Computed values

| Formula | Symmetry | System | experimental value | Functional | Result |
|---|---|---|---|---|---|
| C15 ZrMo2 | Fd-3m | - | a = 7.589 Å | r2SCANh | length of lattice vector a 7.580 Å |
| aragonite calcium carbonate | - | - | static permittivity = 8.67 (aragonite, at 1 MHz) | r²SCAN | static dielectric constant κ 9.2 |
| GdAl₂ intermetallic | Fd-3m | - | a = 7.9 Å (powder) | GGA-PBE | length of lattice vector a 7.914 Å |
| SmNbO4 | C2/c | - | static permittivity = 18.8 (ceramic, microwave frequency (GHz)) | revPBE | static dielectric constant κ 17.4 |
| Zn₃In₂S₆ (zinc indium sulfide) | P3m1 | on the r2SCAN+rVV10 structure | band gap = 2.8 eV (optical absorption) | mTASK | theoretical smallest direct band-gap energy E_g,dir 0.75 eV |
| monoclinic perovskite bismuth manganite | C2/c | - | - | r2SCANh | cell volume per atom 12.4 Å³/atom |
| B1 potassium chloride | - | - | a = 6.292 Å (B1) | AM05 | length of lattice vector a 6.345 Å |
| CsGeSe₄Sm | P2₁2₁2₁ | - | - | HSEsol | formation energy from the elements -1.34 eV/atom |